Computed values

- Ta2Se [P4/nmm]: r²SCAN+D4 atomic volume 19 Å^3/atom [experiment: volume = 18.67 Å³/atom (diffraction)]
- Mo₇TeF₄₈ [Im3̄m, #229]: HSE06+D3 atomic volume 18 Å^3/atom
- Y₂Zr₅Ir₃ [Cmc2₁, #36]: r2SCAN atomic volume 22 Å^3/atom
- Li₃AgZn [R3m, #160]: r2SCAN atomic volume 16 Å^3/atom
- Sr₂₀LuAu₇O₃₂ [I4̄2m, #121]: r²SCANh atomic volume 15 Å^3/atom
- Cd4MnIn2Te8 [I-4m2]: r²SCAN+rVV10 atomic volume 34 Å^3/atom
- Mg₈Zn₇SnSi₁₆As₃₂ [I4̄, #82]: r²SCANh atomic volume 23 Å^3/atom
- Na₃Au₂Sn [Fd3̄m, #227]: r2SCAN atomic volume 24 Å^3/atom